GGA-PBE run on SrCaRu2O6 [I-42m], (100) biaxial strain, ε = +1.5% finished: volume = 12.3 Å^3/atom
PET-MAD-S 1.6 (machine-learned potential) run on Hf3MoC4 [R-3m] (remark: without LO-TO splitting) finished: highest-frequency Γ mode without LO–TO splitting = 681 cm⁻¹
GGA-PBEsol run on Pt3TeSe5 [P31m] finished: unit cell dimension a = 6.602 Å, lattice constant c = 4.936 Å, density = 9.873 g/cc, mean distance to the closest neighbouring atom = 2.536 Å
GGA-PBEsol run on WP [P-6m2] finished: bulk modulus K = 259 GPa
SevenNet-l3i5 (machine-learned potential) run on TiInP2 [P4/mmm] finished: lowest zone-center optical phonon frequency (negative if imaginary) = -123.0 cm⁻¹
r²SCAN run on Cs2PtI6 [Fm-3m] finished: electron effective mass = 0.41 mₑ
GGA-PBEsol run on RbMnSb [P4/nmm], (001) biaxial strain, ε = -1.5% finished: highest spin moment of any atom = 3.731 Bohr magnetons, strain energy per atom = 1.898 meV atom⁻¹, ⟨σ_∥⟩ (tension positive) = -0.665 GPa; vs experiment: unstrained RbMnSb (P4/nmm): ordered moment 4.22 μB (powder, for Mn, 9.9 K, neutron diffraction)
GGA-PBEsol run on Hg2Mn3O8 [C2/m] finished: electron effective mass = 1.35 mₑ